{"formula": "cubic lutetium dihydride", "xc": "PBEsol", "mean atomic volume [Å^3/atom]": 10.2, "lab value": "volume = 10.62 Å³/atom (diffraction)"}
{"formula": "antifluorite disodium selenide", "xc": "r²SCAN", "mean atomic volume [Å^3/atom]": 26.1, "lab value": "volume = 26.31 Å³/atom (diffraction)"}